Calculated properties

- ytterbium tungsten oxide (YbWO₄) [I4₁/amd]: PBE net magnetization 0.0 μB per atom
- LiCoPO4 [Pnma]: r2SCANh net magnetization 0.0 μB per atom; vs measured: saturation moment per atom = 0.5143 μB (olivine, orthorhombic, along b, pulsed-field magnetization)
- (AsCl4)(BrCl2) [P-421m]: r2SCAN+D4 net magnetization 0.0 μB per atom
- cesium lithium fluoride (CsLiF₂) [C2/c]: r2SCAN+rVV10 net magnetization 0.0 μB per atom
- BiSc(BO3)2 [R32]: HSE06 net magnetization 0.0 μB per atom
- CaFeN2 [I-42d]: r2SCAN net magnetization 0.0 μB per atom
- Li₂Fe₃SbO₈ [Cm]: HSE06 net magnetization 0.4 μB per atom
- barium lead protactinium oxide (Ba₂Pb₂Pa₂O₁₁) [Cmmm]: r2SCAN net magnetization 0.0 μB per atom